Computed values

- CuPt-ordered Al0.5Ga0.5As: GFN1-xTB (tight binding) average volume per atom 22.8 Å^3/atom
- ordered CdS0.6Se0.4 [R3m]: PBEsol average volume per atom 26.0 Å^3/atom
- ordered W0.25Mo0.75S2 [Imm2]: TPSS (remark: doubtful) CBM effective mass 0.57 m_0
- V [Im-3m], at 6 GPa: PBEsol average volume per atom 12.6 Å^3/atom; vs experiment: V (Im-3m) at ambient pressure: volume 13.83 Å³/atom (diffraction)
- molybdenum disulphide (MoS2), atomically thin sheet, -1.2% biaxial strain in its plane: Stillinger-Weber (force field) total energy per atom referenced to zero strain 3.505 meV per atom, avg. in-plane σ_2D (tension > 0) -1.718 N/m
- intermetallic Ru2Ir5Co5 [P3m1]: PET-OMat-S (machine-learned potential) average volume per atom 13.1 Å^3/atom
- LiPdCoF6 (lithium palladium cobalt fluoride) [P42nm]: PBE+U lattice parameter a 4.705 Å, cell length c 9.680 Å
- ZrTiSiGe [Pmm2], -3% uniaxial strain along [100]: PBEsol lattice parameter a 3.655 Å, b-axis lattice constant 3.888 Å, cell length c 4.610 Å, mass density 6.078 g/cm³, mean NN distance 2.673 Å, shortest Ge–X distance (X in the first shell) 2.670 Å